PBEsol+U run on Cu2GaAlO4 (C2/m) finished: calculated band gap E_g = 1.9 eV [measured: CuAl0.5Ga0.5O2 (alloy, R-3m): band gap 2.84 eV (optical absorption)]
PET-OMat-S (machine-learned potential) run on HfTi3Si4 (Pm, No. 6) finished: enthalpy of formation = -0.8 eV per atom
r2SCAN meta-GGA run on NbC (P63/mmc) (remark: without LO-TO splitting) finished: ω_max(Γ) = 672 cm-1
DFT (PBEsol) run on BaCa2F6 (P-3m1), -0.8% biaxial strain in the (0001) plane finished: unit cell dimension a = 4.010 Å, cell length c = 19.75 Å, ρ = 4.001 g/cc, nearest-neighbor distance averaged over all atoms = 2.372 Å, shortest F nearest-neighbour distance = 2.290 Å, first-shell F bond distance (max.) = 3.191 Å
DFT (PBEsol) run on SrCaRu2O6 (P4/mmm, No. 123), at 12 GPa finished: dilatation ΔV/V = -5.348 %
PET-OMAD-S (machine-learned potential) run on GaGe (F-43m, No. 216) (remark: without LO-TO splitting) finished: ω_max(Γ) = 172 cm-1
PET-OMat-S+D3(BJ) (machine-learned potential) run on HfZrSnS6 (P3m1, No. 156) finished: polycrystalline shear modulus in the Voigt-Reuss-Hill approximation = 26.88 GPa, isotropic Young's modulus in the Voigt–Reuss–Hill (VRH) scheme = 66.29 GPa, elastic stiffness c11 = 137.5 GPa, elastic stiffness c12 = 34.75 GPa, elastic stiffness c13 = 10.76 GPa, elastic stiffness c33 = 45.72 GPa
DFT (PBEsol) run on K2CuSbCl6 (Fm-3m, No. 225) finished: enthalpy of formation = -1.3 eV per atom
SevenNet-l3i5 (machine-learned potential) run on BaPd2PAs (P4mm) finished: volume per atom = 22 Å³/atom
DFT (PBE) run on TiVO4 (I-4m2, No. 119) finished: magnetic moment per atom = 0.2 Bohr magnetons per atom
MACE-MPA-0 (machine-learned potential) run on Na2Si2O5 (Ccc2, No. 37), -0.5% biaxial strain in the (001) plane finished: strain energy per atom = 0.336 meV/atom, mean biaxial stress (tension positive) = -0.761 GPa
r2SCAN meta-GGA run on Sr2ScReO6 (Fm-3m, No. 225), +1.5% biaxial strain in the (001) plane (remark: doubtful) finished: spin polarization near E_F = 99.56 %, largest atomic spin magnetic moment = 1.560 Bohr magnetons
r2SCAN meta-GGA run on Ti5NbC3N3 (Cm, No. 8), -2.4% uniaxial strain along [100], other dimensions held finished: nearest-neighbor distance averaged over all atoms = 2.102 Å, shortest C nearest-neighbour distance = 2.058 Å, first-shell C bond distance (max.) = 2.165 Å
PBE+U run on Fe3TeO6 (R-3, No. 148) finished: magnetic moment per atom = 0.0 Bohr magnetons per atom
DFT-LDA run on NaCl-type RbCl finished: conduction-band effective mass = 0.40 m0 [measured: electron mass 1.04 m_e (rock salt, polaron mass)]
PET-OMAD-S (machine-learned potential) run on ScGaN2 (P4/mmm, No. 123), on the lattice of ScAlN2 finished: polycrystalline shear modulus in the Voigt-Reuss-Hill approximation = 166.0 GPa, isotropic Young's modulus in the Voigt–Reuss–Hill (VRH) scheme = 401.7 GPa, elastic stiffness c11 = 492.9 GPa, elastic stiffness c12 = 87.18 GPa, elastic stiffness c13 = 125.7 GPa, elastic stiffness c33 = 417.2 GPa
DFT (PBE) run on CdZnTe2 (Pmn2_1, No. 31) finished: ρ = 5.478 g/cc, nearest-neighbor distance averaged over all atoms = 2.724 Å, unit cell dimension a = 4.506 Å, lattice constant b = 7.873 Å, cell length c = 7.399 Å, ⟨d⟩ from the Te site to its 4 NNs = 2.776 Å
DFT (PBEsol) run on Sn3GeSi2N8 (Pm, No. 6), -2.4% biaxial strain in the (001) plane finished: first-shell Sn bond distance (max.) = 2.115 Å, ε_⊥ (normal to the (001) plane) = 2.119 %
HSEsol run on zinc-blende GaP (F-43m) finished: calculated band gap E_g = 2.2 eV [measured: band gap 2.25 eV (p-type)]
SevenNet-l3i5 (machine-learned potential) run on Li2BiAsF12 (P-1) finished: volume per atom = 14 Å³/atom
DFT (PBE) run on TiCuAl4 (Amm2, No. 38), +1% biaxial strain in the (001) plane finished: electronic DOS in a window of about ±0.2 eV centered on the Fermi energy = 0.333 states/eV per atom, strain energy per atom = 1.550 meV/atom, mean biaxial stress (tension positive) = 1.808 GPa
MACE-MPA-0 (machine-learned potential) run on Lu2ScAlO6 (P-6m2, No. 187) finished: elastic stiffness c44 = 104.5 GPa, polycrystalline Poisson's ratio ν (Hill average) = 0.298, longitudinal sound velocity v_l (polycrystalline) = 6.129 km s⁻¹, polycrystalline shear wave velocity = 3.286 km s⁻¹, elastic Debye temperature θ_D = 473.1 K
DFT (PBEsol) run on YSc2In2N5 (Imm2, No. 44), -0.8% biaxial strain in the (001) plane finished: first-shell In bond distance (max.) = 2.395 Å, ε_⊥ (normal to the (001) plane) = 0.507 %
Stillinger-Weber (force field) run on Hg3ZnCdSeTe4 (Cm, No. 8), +1.6% biaxial strain in the (010) plane finished: volume per atom = 32 Å³/atom